[DFT-LDA] HfSSe in R3m, uniaxial [1-100] strain of +2%, laterally clamped (remark: doubtful: the gap is so narrow that the bands may be inverted): electron effective mass = 0.25 m_e
[GGA-PBEsol] CoCu in P-6m2: density of states within about 0.2 eV of the Fermi level = 1.058 states/eV per atom, mean Fermi velocity = 3.022 10⁵ m/s, spin polarisation near the Fermi level = -67.40 %, largest spin moment on one atom = 1.571 μB
[HSE06@PBE] LuAlO3 in P6_3/mmc: calculated smallest direct gap = 5.846 eV
[MACE-MPA-0 (machine-learned potential)] Pb2ZrNbO6 in P4mm (remark: without LO-TO splitting): highest zone-center phonon = 635 cm-1
[PBEsol+D3(BJ)] wurtzite LiF, (0001)-plane biaxial strain: -2%: calculated smallest direct gap = 7.697 eV [experimental value: unstrained LiF (Fm-3m): band gap = 14.4 eV]
[PBE+D3] Ga4TeSeS2 in P3m1: calculated band gap = 0.40 eV
[revPBE] Pt2CoNi in I-4m2, on the lattice of Fe2CoNi: density of states within about 0.2 eV of the Fermi level = 1.321 states/eV per atom, mean Fermi velocity = 2.856 10⁵ m/s, spin polarisation near the Fermi level = -5.16 %, largest spin moment on one atom = 1.329 μB
[GGA-PBEsol] NaInTe2 in I4/mcm: lattice constant a = 8.219 Å, lattice constant c = 7.124 Å, density = 5.425 g/cm³, mean distance to the nearest neighbour = 2.987 Å [experimental value: a = 8.33 Å]
[GGA-PBE] TmCrC2 in Pnma: volume = 11.4 Å³/atom
[r²SCAN] wurtzite GaAs, +0.75% strain applied along the [0001] axis: volume = 23.0 Å³/atom [experimental value: unstrained GaAs (F-43m): volume = 22.59 Å³/atom (diffraction)]
[GGA-PBE] Tl2Pb2CrO6 in I4/mmm, on the lattice of Tl2Pb2CuO6: mean distance to the nearest neighbour = 2.223 Å, mean distance from the Cr site to its 4 nearest neighbours = 1.916 Å
[GGA-PBEsol] GeHfO4 in P21/m, -1.5% uniaxial strain along [100] (remark: doubtful): hole mass (harmonic mean over directions) = 5.115 m_e
[GGA-PBEsol] CaY2CrO6 in R-3, pressure: 12 GPa: magnetic moment = 0.20 μB/atom
[PET-OMat-S (machine-learned potential)] LuGa3 in Pm-3m, +4.5% uniaxial strain along [111], other dimensions held: lowest optical phonon at the zone centre (negative if imaginary) = 64.54 cm⁻¹
[HSE06@PBE] PbSnS2 in P3m1: calculated band gap = 1.17 eV [experimental value: PbSnS2 (Pnma): optical gap = 1.05 eV]
[GGA-PBEsol] LaY in P-6m2: volume = 32.8 Å³/atom